Relaxed structures from a DFT study of Rh on Y's site in YOF (R-3m)

They can include metastable forms and reference structures, such as a clean host or a free molecule. Learned potentials proposed many of the starting structures, and made any amorphous part.

A periodic cell (F44O44RhY43, charge -1, atomic moments summing to 1 μB), relaxed in r2SCAN with forces of up to 0.11 eV/Å left:
132
Lattice="-1.8981 -1.0959 12.5995 -11.3886 2.1917 -6.2998 3.7962 -10.9587 -6.2998" pbc="T T T"
O -7.6 -8.766 -10.363
O -5.635 -7.647 -8.616
O -7.576 -4.363 -8.613
Rh -6.867 -9.189 -8.529
Y -3.753 -8.789 -8.025
Y -5.732 -5.483 -8.01
F -1.883 -9.875 -6.975
F -3.789 -6.592 -6.978
F -9.474 -3.292 -6.965
F -7.578 -6.407 -6.915
F -3.781 -8.776 -5.607
F -0.002 -8.772 -5.596
F -9.525 -5.477 -5.573
F -5.638 -5.472 -5.581
F -1.893 -5.48 -5.601
F -7.575 -2.2 -5.604
F -9.473 1.077 -5.62
F -7.594 -8.767 -5.435
Y -5.719 -9.85 -4.55
Y -7.589 -6.614 -4.593
Y -3.778 -6.578 -4.55
Y -9.479 -3.311 -4.562
Y -5.681 -3.303 -4.553
Y -7.587 -0.008 -4.553
Y -1.896 -9.88 -4.542
Y 1.871 -9.855 -4.502
Y 0.013 -6.587 -4.545
O -5.655 -7.662 -3.984
O -1.89 -7.68 -3.993
O 1.919 -7.634 -4.031
O -7.58 -4.396 -4.007
O -3.774 -4.386 -3.983
O -9.47 -1.126 -4.008
O -5.687 -1.106 -3.997
O -5.688 -9.868 -2.277
O -1.898 -9.873 -2.276
O 1.707 -9.762 -2.347
O -7.585 -6.594 -2.285
O -3.773 -6.578 -2.269
O 0.007 -6.588 -2.274
O -9.479 -3.305 -2.285
O -5.684 -3.305 -2.283
O -1.879 -3.293 -2.274
O -11.385 -0.065 -2.321
O -7.562 -0.019 -2.27
O -3.787 -0.009 -2.283
Y -9.491 -7.679 -1.728
Y -5.682 -7.673 -1.732
Y -1.875 -7.69 -1.716
Y 1.924 -7.723 -1.72
Y -7.581 -4.411 -1.738
Y -3.778 -4.391 -1.719
Y 0.016 -4.41 -1.724
Y -9.452 -1.131 -1.731
Y -5.671 -1.118 -1.725
Y -1.883 -1.093 -1.73
F -7.58 -8.776 -0.678
F -3.791 -8.776 -0.67
F -9.486 -5.484 -0.688
F -5.687 -5.49 -0.678
F -1.887 -5.482 -0.664
F -7.589 -2.214 -0.691
F -3.786 -2.204 -0.681
F 0.014 -2.204 -0.683
F -0.039 -8.752 -0.618
F -9.489 1.087 -0.602
F -0.03 -10.94 0.727
F -9.478 -7.68 0.685
F -5.685 -7.675 0.69
F -1.92 -7.661 0.717
F -7.589 -4.393 0.681
F -3.797 -4.399 0.697
F 0.007 -4.394 0.693
F -9.479 -1.107 0.687
F -5.713 -1.116 0.675
F -1.885 -1.109 0.684
Y -7.567 -8.766 1.701
Y -3.784 -8.77 1.747
Y -9.485 -5.481 1.73
Y -11.384 -2.204 1.74
Y -7.592 -2.194 1.739
Y -3.803 -2.204 1.734
Y 0.009 -2.222 1.701
Y -0.01 -8.763 1.754
Y -5.701 -5.487 1.752
Y -1.905 -5.482 1.76
O -5.665 -9.87 2.291
O -1.906 -9.868 2.319
O 1.869 -9.851 2.315
O -7.588 -6.587 2.292
O -3.805 -6.579 2.316
O -0.01 -6.564 2.316
O -9.484 -3.283 2.289
O -5.709 -3.305 2.292
O -1.893 -3.292 2.291
O -11.381 -0.039 2.312
O -7.597 -0.006 2.304
O -3.827 -0.046 2.269
O -3.787 -8.774 4.028
O -0.008 -8.759 4.033
O -5.704 -5.485 4.027
O -1.911 -5.473 4.032
O -11.381 -2.208 4.021
O -7.592 -2.199 4.014
O -3.817 -2.226 3.988
Y -1.885 -9.871 4.588
Y -3.804 -6.575 4.584
Y -0.008 -6.568 4.58
Y -9.487 -3.297 4.57
Y -5.699 -3.293 4.571
Y -1.922 -3.257 4.586
Y -11.382 -0.01 4.566
Y -7.578 -0.009 4.575
Y -3.752 -0.006 4.58
F 0.002 -10.964 5.614
F -1.903 -7.673 5.631
F -7.596 -4.395 5.628
F -3.8 -4.381 5.631
F 0.014 -4.374 5.607
F -9.478 -1.105 5.624
F -5.695 -1.119 5.632
F -2.043 -1.194 5.681
F 0.003 -6.56 6.977
F -5.692 -3.302 6.999
F -1.883 -3.34 7.015
F -7.581 -0.009 6.996
Y -5.683 -1.103 8.043
Y -1.871 -1.081 8.006
Y -3.784 -4.385 8.053
O -1.893 -5.497 8.611
O -3.786 -2.198 8.596
O -1.885 -1.103 10.315

A periodic cell (F44O44RhY43, charge +1, atomic moments summing to 1 μB), relaxed in r2SCAN:
132
Lattice="-1.8981 -1.0959 12.5995 -11.3886 2.1917 -6.2998 3.7962 -10.9587 -6.2998" pbc="T T T"
O -7.6 -8.696 -10.25
O -7.593 -4.376 -8.61
O -5.804 -7.892 -8.529
Rh -7.598 -8.672 -8.265
Y -3.756 -8.834 -8.002
Y -5.713 -5.467 -8.002
F -3.863 -6.619 -7.074
F -1.889 -9.895 -6.99
F -7.585 -6.473 -7.022
F -9.477 -3.289 -6.991
F -7.583 -8.796 -5.988
F -0.002 -8.775 -5.625
F -3.716 -8.712 -5.589
F -9.511 -5.466 -5.617
F -5.662 -5.478 -5.614
F -1.927 -5.506 -5.648
F -7.623 -2.165 -5.591
F -9.523 1.12 -5.597
Y -5.691 -9.866 -4.623
Y -1.9 -9.869 -4.556
Y 1.857 -9.855 -4.612
Y -7.586 -6.579 -4.624
Y -3.79 -6.585 -4.57
Y -0.002 -6.584 -4.561
Y -5.682 -3.294 -4.564
Y -7.578 -0.005 -4.571
Y -9.488 -3.278 -4.546
O -5.723 -7.696 -4.061
O -1.871 -7.669 -3.992
O 1.894 -7.719 -3.981
O -7.589 -4.393 -4.03
O -3.787 -4.391 -4.004
O -5.674 -1.109 -4.029
O -9.55 -1.064 -3.947
O -5.689 -9.861 -2.307
O -1.908 -9.882 -2.288
O -7.58 -6.58 -2.313
O -3.8 -6.591 -2.314
O 0.021 -6.581 -2.279
O -9.459 -3.284 -2.279
O -5.682 -3.3 -2.294
O -1.885 -3.286 -2.297
O -7.532 -0.037 -2.345
O -3.774 -0.005 -2.304
O 1.992 -10.024 -2.234
O -11.352 0.377 -2.233
Y -9.472 -7.674 -1.771
Y -5.691 -7.68 -1.764
Y -1.878 -1.095 -1.768
Y -1.887 -7.682 -1.735
Y 1.916 -7.656 -1.71
Y -7.58 -4.403 -1.744
Y -3.783 -4.395 -1.74
Y -0.001 -4.394 -1.743
Y -9.417 -1.074 -1.693
Y -5.655 -1.116 -1.747
F 0.049 -8.798 -0.755
F -7.583 -8.773 -0.69
F -3.792 -8.763 -0.682
F -9.492 -5.499 -0.69
F -5.67 -5.481 -0.679
F -1.899 -5.485 -0.689
F -7.567 -2.184 -0.683
F -3.765 -2.194 -0.687
F 0.012 -2.183 -0.68
F -9.186 0.913 -0.573
F -0.05 -10.906 0.704
F -9.479 -7.701 0.675
F -5.701 -7.673 0.675
F -1.86 -7.678 0.678
F -7.601 -4.433 0.695
F -3.757 -4.366 0.719
F 0.006 -4.364 0.682
F -9.518 -1.211 0.704
F -5.661 -1.106 0.7
F -1.858 -1.075 0.696
Y -7.548 -8.769 1.688
Y -3.783 -8.77 1.735
Y 0.007 -8.768 1.723
Y -9.483 -5.497 1.736
Y -5.688 -5.492 1.739
Y -1.885 -5.473 1.75
Y -11.387 -2.201 1.735
Y -7.597 -2.207 1.732
Y -3.799 -2.196 1.728
Y 0.009 -2.179 1.696
O 1.942 -9.885 2.235
O -11.383 0.034 2.244
O -1.902 -9.858 2.293
O -5.699 -9.846 2.313
O -3.789 -6.583 2.285
O 0.006 -6.556 2.297
O -9.489 -3.319 2.301
O -5.706 -3.31 2.274
O -7.602 -0.007 2.264
O -3.776 0.013 2.314
O -7.584 -6.648 2.351
O -1.819 -3.253 2.358
O -3.785 -8.779 4.019
O 0.025 -8.769 3.979
O -5.706 -5.486 4.016
O -1.914 -5.478 4.015
O -11.397 -2.178 3.981
O -7.603 -2.193 4.005
O -3.845 -2.221 3.956
Y -1.885 -9.861 4.55
Y -11.383 0.015 4.524
Y -3.797 -6.591 4.561
Y 0.009 -6.566 4.555
Y -9.499 -3.281 4.555
Y -5.719 -3.302 4.555
Y -1.957 -3.269 4.603
Y -3.823 -0.057 4.595
Y -7.607 0.002 4.553
F 0.002 -4.253 5.457
F 0.007 -10.957 5.613
F -1.871 -7.677 5.611
F -7.627 -4.402 5.609
F -3.79 -4.365 5.603
F -9.517 -1.087 5.614
F -5.693 -1.119 5.615
F -2.153 -1.261 5.699
F 0.016 -6.538 6.962
F -1.864 -3.385 7.008
F -5.699 -3.314 6.97
F -7.607 -0.003 6.985
Y -3.794 -4.395 8.03
Y -5.688 -1.098 8.024
Y -1.89 -1.1 7.97
O -1.907 -5.514 8.592
O -3.782 -2.196 8.556
O -1.892 -1.094 10.288

A periodic cell (F22O22RhY21, charge +3, net moment 1 μB), relaxed in HSE06 with forces of up to 0.17 eV/Å left:
66
Lattice="7.5924 -6.5752 0 -7.5924 -2.1917 6.2998 -1.8981 -7.6711 -6.2998" pbc="T T T"
F -0.068 -8.774 -5.555
Y 3.723 -13.118 -4.767
Y -1.894 -9.883 -4.632
Y 1.864 -9.868 -4.508
O 2.04 -14.155 -3.856
O 3.804 -11.141 -3.89
O -1.965 -7.598 -3.929
O 1.804 -7.623 -3.934
O -0.064 -10.911 -3.843
O 5.697 -9.75 -2.372
O -0.013 -13.206 -2.257
O 2.001 -9.863 -2.318
O -1.845 -9.422 -2.195
O -0.324 -6.858 -2.158
Rh -1.909 -7.65 -2.001
O -3.419 -6.813 -1.955
Y -3.946 -11.02 -1.663
Y 3.885 -10.83 -1.676
Y -5.788 -7.794 -1.658
Y 1.986 -7.735 -1.67
Y -0.022 -4.267 -1.686
Y 0.166 -11.013 -1.64
F 2.085 -12.132 -0.87
F -1.928 -11.835 -0.888
F 1.731 -5.554 -0.911
F -5.744 -12.031 -0.663
F -7.597 -8.818 -0.661
F 3.825 -8.759 -0.673
F -0.013 -2.182 -0.702
F -4.089 -8.996 -0.57
F -1.851 -5.146 -0.611
F 0.372 -8.999 -0.536
F -1.835 -7.697 0.088
F -1.902 -14.181 0.596
F 0.032 -11.256 0.685
F -5.79 -7.604 0.7
F 5.734 -7.645 0.672
F 3.668 -4.397 0.667
F 0.128 -4.31 0.732
F -3.828 -11.131 0.827
F 2.059 -7.519 0.765
F -3.82 -4.332 0.767
Y -7.576 -8.75 1.641
Y -1.891 -12.074 1.741
Y -3.828 -8.803 1.709
Y 0.016 -8.733 1.684
Y -1.91 -5.425 1.72
Y 3.805 -8.745 1.764
Y -5.684 -5.491 1.761
Y 1.889 -5.458 1.822
O -1.875 -9.795 2.179
O 1.853 -9.849 2.249
O -3.751 -6.629 2.223
O -0.058 -6.553 2.239
O -7.617 -6.718 2.436
O -1.811 -3.232 2.393
O -3.791 -8.794 3.985
O -0.015 -8.714 3.985
O -5.695 -5.455 3.968
O -1.974 -5.482 3.998
O -3.878 -2.229 3.955
Y -1.884 -9.796 4.478
Y -3.844 -6.599 4.497
Y -0.06 -6.542 4.506
Y -5.748 -3.284 4.506
F -1.952 -7.636 5.592

A periodic cell (F22O22RhY21, charge +2), relaxed in HSE06 with forces of up to 0.18 eV/Å left:
66
Lattice="7.5924 -6.5752 0 -7.5924 -2.1917 6.2998 -1.8981 -7.6711 -6.2998" pbc="T T T"
F -0.043 -8.788 -5.582
Y 3.758 -13.143 -4.649
Y -1.89 -9.887 -4.617
Y 1.878 -9.871 -4.516
O -1.911 -7.646 -3.968
O 1.831 -7.623 -3.95
O 1.988 -14.176 -3.897
O 3.791 -11.087 -3.934
O -0.057 -10.917 -3.861
O 5.693 -9.767 -2.367
O -0.006 -13.195 -2.254
O 1.989 -9.866 -2.315
O -1.897 -9.47 -2.203
O -3.461 -6.768 -2.168
O -0.32 -6.794 -2.19
Rh -1.896 -7.671 -2.022
Y 5.703 -7.613 -1.798
Y -3.911 -10.994 -1.685
Y 0.133 -10.989 -1.658
Y 3.88 -10.894 -1.701
Y -5.728 -7.764 -1.679
Y 1.959 -7.731 -1.688
Y -0.03 -4.302 -1.688
F 2.045 -12.107 -0.852
F -1.923 -11.876 -0.856
F 1.762 -5.545 -0.889
F -5.717 -12.026 -0.671
F -7.571 -8.808 -0.663
F 3.815 -8.783 -0.679
F -0.023 -2.192 -0.695
F -4.092 -8.978 -0.571
F 0.319 -8.969 -0.555
F -1.865 -5.125 -0.588
F -1.889 -7.661 0.169
F -1.881 -14.19 0.626
F 0.027 -11.213 0.691
F 5.715 -7.66 0.687
F -5.773 -7.59 0.704
F 2.027 -7.545 0.745
F 3.673 -4.387 0.68
F 0.133 -4.331 0.729
F -3.813 -11.096 0.805
F -3.843 -4.35 0.772
Y -1.894 -12.067 1.743
Y -7.571 -8.752 1.665
Y -3.806 -8.781 1.704
Y -0.001 -8.73 1.687
Y -1.912 -5.459 1.715
Y 3.797 -8.753 1.756
Y -5.69 -5.49 1.779
Y 1.894 -5.465 1.82
O -1.876 -9.801 2.2
O 1.845 -9.842 2.26
O -3.761 -6.62 2.254
O -0.049 -6.563 2.255
O -7.603 -6.693 2.42
O -1.82 -3.259 2.366
O -3.789 -8.796 3.998
O -0.016 -8.722 4.002
O -5.694 -5.454 3.992
O -1.956 -5.483 4.008
O -3.861 -2.226 3.951
Y -3.828 -6.6 4.524
Y -0.05 -6.548 4.525
Y -5.737 -3.278 4.518
F -1.938 -7.642 5.643

A periodic cell (F22O22RhY21, charge +1, net moment 1 μB), relaxed in HSE06 with forces of up to 0.13 eV/Å left:
66
Lattice="7.5924 -6.5752 0 -7.5924 -2.1917 6.2998 -1.8981 -7.6711 -6.2998" pbc="T T T"
F -0.053 -8.767 -5.571
Y 3.743 -13.147 -4.592
Y -1.893 -9.841 -4.574
Y 1.896 -9.868 -4.539
O 1.924 -14.204 -3.959
O 1.896 -7.648 -4.001
O 3.795 -11.061 -3.948
O -0.059 -10.923 -3.909
O -1.915 -7.572 -3.95
O -0.005 -13.171 -2.273
O 1.971 -9.877 -2.337
O 5.694 -9.808 -2.334
O -1.865 -9.448 -2.241
O -3.681 -6.76 -2.204
O -0.124 -6.839 -2.225
Rh -1.902 -7.574 -1.991
Y 5.696 -7.636 -1.778
Y 3.846 -10.958 -1.717
Y -3.879 -10.947 -1.704
Y 0.076 -10.939 -1.687
Y -5.711 -7.73 -1.704
Y 1.932 -7.728 -1.709
Y -0.014 -4.357 -1.694
F -1.919 -11.882 -0.869
F 1.964 -12.043 -0.761
F 1.817 -5.505 -0.785
F -5.713 -12.006 -0.682
F -7.579 -8.802 -0.665
F 3.813 -8.795 -0.679
F -1.87 -5.315 -0.703
F -0.008 -2.205 -0.694
F -4.091 -8.978 -0.562
F 0.336 -8.993 -0.53
F -1.89 -7.687 0.279
F -1.874 -14.171 0.628
F -0.017 -11.176 0.723
F 5.728 -7.652 0.698
F -5.764 -7.592 0.707
F 1.989 -7.575 0.736
F -3.789 -4.366 0.746
F 3.71 -4.362 0.688
F 0.042 -4.343 0.726
F -3.776 -11.105 0.773
Y -7.549 -8.766 1.71
Y -3.785 -8.773 1.696
Y 3.785 -8.752 1.742
Y -0.01 -8.745 1.69
Y -1.902 -5.461 1.718
Y -1.893 -12.078 1.762
Y -5.697 -5.494 1.762
Y 1.881 -5.465 1.787
O -1.884 -9.822 2.24
O 1.856 -9.858 2.259
O -3.761 -6.608 2.26
O -0.045 -6.574 2.264
O -7.593 -6.679 2.413
O -1.829 -3.249 2.359
O -3.858 -2.213 3.943
O -3.789 -8.781 4.005
O -0.014 -8.736 4.005
O -5.69 -5.468 3.992
O -1.94 -5.472 4.001
Y -3.81 -6.592 4.531
Y -0.03 -6.549 4.537
Y -5.73 -3.281 4.523
F -1.925 -7.644 5.646

A periodic cell (F22O22RhY21, net moment 2 μB), relaxed in HSE06:
66
Lattice="7.5924 -6.5752 0 -7.5924 -2.1917 6.2998 -1.8981 -7.6711 -6.2998" pbc="T T T"
F -0.049 -8.762 -5.582
Y 3.779 -13.15 -4.548
Y -1.89 -9.888 -4.543
Y 1.905 -9.868 -4.547
O 1.932 -14.221 -3.961
O 3.8 -11.014 -3.984
O -0.001 -10.942 -3.953
O 1.885 -7.652 -4
O -1.9 -7.669 -3.923
O 5.687 -9.808 -2.351
O -0.011 -13.166 -2.294
O 1.947 -9.864 -2.327
O -1.899 -9.765 -2.253
O -0.089 -6.645 -2.251
O -3.693 -6.638 -2.24
Rh -1.897 -7.677 -1.955
Y 5.69 -7.646 -1.767
Y 3.834 -10.96 -1.729
Y -3.819 -10.944 -1.73
Y 0.028 -10.937 -1.715
Y -5.682 -7.701 -1.716
Y 1.896 -7.692 -1.727
Y -0.025 -4.384 -1.72
F 1.928 -12.055 -0.745
F -5.71 -12.031 -0.68
F -1.912 -12.034 -0.732
F -7.573 -8.782 -0.679
F 3.811 -8.771 -0.678
F 1.866 -5.483 -0.748
F -0.011 -2.212 -0.692
F -4.044 -8.918 -0.598
F 0.251 -8.915 -0.589
F -1.885 -5.18 -0.597
F -1.895 -7.666 0.333
F -1.885 -14.272 0.689
F -0.012 -11.075 0.712
F -3.788 -11.041 0.744
F -5.753 -7.61 0.721
F 1.969 -7.596 0.727
F 5.733 -7.648 0.704
F -3.858 -4.365 0.741
F 0.083 -4.36 0.741
F 3.756 -4.383 0.693
Y -1.9 -12.057 1.737
Y -3.8 -8.766 1.695
Y -0.009 -8.752 1.686
Y 3.786 -8.764 1.739
Y -1.905 -5.472 1.703
Y -7.574 -8.756 1.751
Y -5.705 -5.479 1.751
Y 1.901 -5.475 1.768
O -1.895 -9.81 2.243
O 1.856 -9.848 2.279
O -3.766 -6.599 2.265
O -0.039 -6.585 2.268
O -1.878 -3.283 2.303
O -7.606 -6.613 2.352
O -3.796 -8.773 3.995
O -0.015 -8.752 4.006
O -5.688 -5.471 3.985
O -1.916 -5.474 3.998
O -3.832 -2.213 3.956
Y -3.801 -6.58 4.538
Y -0.018 -6.568 4.543
Y -5.719 -3.281 4.54
F -1.917 -7.653 5.629

A periodic cell (F22O22RhY21, charge -1, net moment 1 μB), relaxed in HSE06:
66
Lattice="7.5924 -6.5752 0 -7.5924 -2.1917 6.2998 -1.8981 -7.6711 -6.2998" pbc="T T T"
F -0.006 -8.782 -5.624
Y -1.901 -9.885 -4.595
Y 3.756 -13.132 -4.496
Y 1.896 -9.85 -4.54
O -1.911 -7.659 -4.057
O 0.015 -10.969 -3.992
O 3.798 -10.92 -4.019
O 1.911 -7.66 -4.024
O -4.019 -6.455 -2.355
O 0.002 -13.153 -2.282
O -1.905 -9.914 -2.334
O 1.909 -9.854 -2.276
O 5.686 -9.83 -2.312
O 0.041 -6.55 -2.333
Rh -1.189 -8.085 -2.233
Y 1.939 -7.674 -1.755
Y 0.037 -10.988 -1.738
Y 3.81 -10.999 -1.73
Y -3.831 -10.923 -1.738
Y -5.661 -7.674 -1.742
Y 5.669 -7.652 -1.739
Y -0.063 -4.381 -1.726
F -5.706 -12.041 -0.689
F -1.898 -12.046 -0.71
F -7.608 -8.781 -0.684
F 3.794 -8.733 -0.683
F 1.893 -5.485 -0.695
F -0.031 -2.185 -0.688
F 1.833 -12.018 -0.623
F -3.971 -8.852 -0.626
F -0.037 -8.764 -0.618
F -1.905 -5.284 -0.605
F -1.904 -14.239 0.68
F -3.788 -10.991 0.687
F -0.049 -10.943 0.705
F 1.86 -7.677 0.668
F 5.694 -7.659 0.689
F -5.749 -7.627 0.709
F -3.867 -4.358 0.718
F 0.05 -4.359 0.707
F 3.785 -4.373 0.699
F -1.927 -7.637 0.877
Y -1.922 -12.037 1.743
Y -7.579 -8.751 1.697
Y 3.766 -8.774 1.732
Y -3.787 -8.732 1.692
Y -0.058 -8.73 1.749
Y -1.928 -5.486 1.715
Y -5.74 -5.456 1.76
Y 1.898 -5.484 1.752
O -1.926 -9.858 2.311
O 1.843 -9.846 2.305
O -7.623 -6.575 2.306
O 3.755 -6.615 2.265
O -3.854 -6.539 2.317
O 0.003 -6.539 2.32
O -1.907 -3.275 2.278
O -3.805 -8.747 3.995
O -0.033 -8.743 4.015
O -5.738 -5.465 4.028
O -1.924 -5.462 4.003
O -3.832 -2.219 3.971
Y -5.723 -3.274 4.548
Y -3.819 -6.557 4.56
Y -0.024 -6.548 4.566
F -1.925 -7.648 5.605

A periodic cell (F22O22RhY21, charge -2), relaxed in HSE06 with forces of up to 0.10 eV/Å left:
66
Lattice="7.5924 -6.5752 0 -7.5924 -2.1917 6.2998 -1.8981 -7.6711 -6.2998" pbc="T T T"
F 0.014 -8.791 -5.641
Y 3.774 -13.144 -4.481
Y -1.885 -9.866 -4.542
Y 1.896 -9.85 -4.535
O -1.911 -7.666 -4.084
O 0.037 -10.993 -4.018
O 3.81 -10.925 -4.02
O -0.007 -13.151 -2.284
O -1.946 -10.006 -2.325
O 1.934 -9.868 -2.289
O 5.677 -9.818 -2.308
Rh -1.026 -8.176 -2.334
O 0.097 -6.463 -2.319
O -4.04 -6.449 -2.349
Y 0.011 -10.941 -1.765
Y 1.882 -7.676 -1.781
Y 3.805 -10.996 -1.731
Y -3.83 -10.921 -1.744
Y -5.675 -7.665 -1.734
Y 5.654 -7.65 -1.734
Y -0.065 -4.376 -1.722
F -5.708 -12.053 -0.692
F -1.9 -12.079 -0.683
F -7.618 -8.78 -0.679
F 3.784 -8.732 -0.678
F 1.921 -5.459 -0.662
F -0.035 -2.167 -0.679
F 1.817 -12.013 -0.619
F -3.997 -8.852 -0.616
F 0.012 -8.782 -0.621
F -1.917 -5.264 -0.593
F -1.908 -14.245 0.688
F -3.782 -10.996 0.679
F -0.06 -10.928 0.706
F 1.858 -7.668 0.676
F 5.673 -7.658 0.687
F -5.76 -7.619 0.719
F -3.888 -4.359 0.715
F 0.042 -4.359 0.718
F 3.816 -4.379 0.699
F -1.922 -7.636 0.875
Y -1.923 -12.038 1.74
Y 3.761 -8.773 1.73
Y -3.79 -8.726 1.69
Y -0.063 -8.729 1.745
Y -1.927 -5.479 1.713
Y -7.593 -8.773 1.756
Y -5.754 -5.457 1.755
Y 1.903 -5.485 1.751
O -5.651 -9.854 2.253
O -1.931 -9.853 2.311
O 1.834 -9.844 2.304
O 3.754 -6.617 2.271
O -7.634 -6.544 2.299
O -3.856 -6.532 2.313
O 0.002 -6.541 2.32
O -1.94 -3.282 2.265
O -3.812 -8.739 3.995
O -0.039 -8.743 4.011
O -5.735 -5.458 4.027
O -1.922 -5.47 4.001
O -3.849 -2.214 3.974
Y -3.822 -6.56 4.56
Y -0.018 -6.544 4.571
Y -5.731 -3.27 4.555
F -1.919 -7.652 5.601

A periodic cell (F22O22RhY21, charge -3, net moment 1 μB), relaxed in HSE06:
66
Lattice="7.5924 -6.5752 0 -7.5924 -2.1917 6.2998 -1.8981 -7.6711 -6.2998" pbc="T T T"
F 0.129 -8.84 -5.681
Y 1.96 -9.875 -4.573
Y 3.835 -13.206 -4.511
Y -1.902 -9.834 -4.541
O -1.803 -7.644 -4.392
O 0.076 -10.951 -4.019
O 3.855 -10.974 -4
O 1.958 -7.695 -4.033
Rh -2.728 -8.161 -2.377
O 0.232 -6.446 -2.361
O 0.021 -13.146 -2.286
O -1.833 -10.062 -2.349
O 1.949 -9.86 -2.337
O 5.7 -9.815 -2.304
O -3.949 -6.449 -2.288
Y -3.782 -10.894 -1.798
Y -5.638 -7.718 -1.767
Y 3.832 -10.954 -1.732
Y 0.048 -10.934 -1.747
Y 1.871 -7.669 -1.745
Y 5.701 -7.655 -1.74
Y -0.014 -4.416 -1.727
F -5.62 -12.073 -0.729
F -1.895 -12.054 -0.708
F -7.574 -8.782 -0.701
F 3.778 -8.782 -0.689
F -0.013 -2.154 -0.684
F 1.864 -11.993 -0.637
F 0.183 -8.858 -0.622
F 1.963 -5.428 -0.631
F -1.882 -5.268 -0.604
F -4.124 -8.953 -0.449
F -1.841 -14.145 0.642
F 5.617 -7.7 0.629
F -3.736 -11.045 0.721
F -0.049 -10.974 0.712
F -5.759 -7.572 0.735
F 1.921 -7.63 0.694
F -3.86 -4.382 0.722
F 0.068 -4.353 0.712
F 3.858 -4.372 0.687
F -1.919 -7.665 0.845
Y -1.896 -12.05 1.738
Y 3.807 -8.756 1.744
Y -0.026 -8.731 1.691
Y -1.897 -5.503 1.704
Y -7.544 -8.736 1.776
Y -3.772 -8.746 1.763
Y -5.724 -5.454 1.758
Y 1.924 -5.45 1.755
O -1.929 -3.339 2.234
O -1.899 -9.85 2.312
O 1.848 -9.847 2.277
O -3.828 -6.552 2.322
O 0.035 -6.551 2.289
O 3.754 -6.578 2.267
O -7.612 -6.515 2.319
O -3.779 -8.746 4.036
O -0.01 -8.739 3.995
O -5.692 -5.456 4.028
O -1.878 -5.498 3.978
O -3.869 -2.245 3.955
Y -3.782 -6.55 4.565
Y 0.02 -6.54 4.561
Y -5.721 -3.275 4.556
F -1.864 -7.655 5.621

A periodic cell (F22O22RhY21, charge -4), relaxed in HSE06 with forces of up to 0.18 eV/Å left:
66
Lattice="7.5924 -6.5752 0 -7.5924 -2.1917 6.2998 -1.8981 -7.6711 -6.2998" pbc="T T T"
F 0.162 -8.947 -5.754
Y -1.875 -9.986 -4.604
Y 1.942 -9.909 -4.593
O -1.88 -7.885 -4.648
Y 3.937 -13.216 -4.501
Y -0.122 -6.615 -4.506
O 3.798 -10.973 -4.089
O 1.916 -7.719 -4.068
O 0.097 -11.027 -4.043
O 5.672 -9.709 -2.454
O -1.872 -10.127 -2.434
O 1.927 -9.912 -2.373
O 0.007 -13.203 -2.319
O -3.949 -6.573 -2.298
Rh -1.891 -6.593 -2.26
O 0.167 -6.572 -2.314
Y -3.75 -10.951 -1.8
Y 3.937 -11.02 -1.789
Y 0.017 -10.95 -1.792
Y 1.893 -7.742 -1.801
Y 5.682 -7.66 -1.778
Y -0.187 -4.455 -1.77
Y -5.672 -7.729 -1.747
F -5.596 -12.151 -0.77
F -1.905 -12.102 -0.732
F 1.826 -12.089 -0.685
F -3.972 -8.91 -0.653
F -7.601 -8.826 -0.717
F 3.717 -8.844 -0.745
F 1.996 -5.528 -0.701
F -0.03 -2.223 -0.744
F 0.183 -8.899 -0.643
F -1.914 -4.326 -0.248
F -1.874 -14.201 0.585
F 5.503 -7.76 0.559
F -3.764 -11.02 0.652
F -0.053 -11.012 0.672
F -5.739 -7.672 0.694
F 1.934 -7.672 0.689
F 0.203 -4.47 0.711
F 3.841 -4.451 0.661
F -1.919 -7.61 0.769
F -4.005 -4.438 0.753
Y -0.051 -8.761 1.648
Y -1.907 -12.108 1.698
Y -3.806 -8.777 1.66
Y 3.771 -8.822 1.699
Y -5.752 -5.511 1.74
Y -1.91 -5.513 1.69
Y 1.972 -5.526 1.726
O -1.913 -9.825 2.205
O 1.812 -9.874 2.277
O 3.817 -6.653 2.294
O -7.597 -6.559 2.253
O -3.826 -6.596 2.286
O 0.026 -6.595 2.266
O -1.956 -3.326 2.267
O -1.88 -5.527 3.935
O -3.788 -8.795 3.956
O -0.024 -8.776 3.963
O -5.696 -5.499 3.991
O -3.847 -2.269 3.952
Y -3.817 -6.608 4.527
Y 0.005 -6.595 4.515
Y -5.732 -3.328 4.533
F -1.887 -7.67 5.566
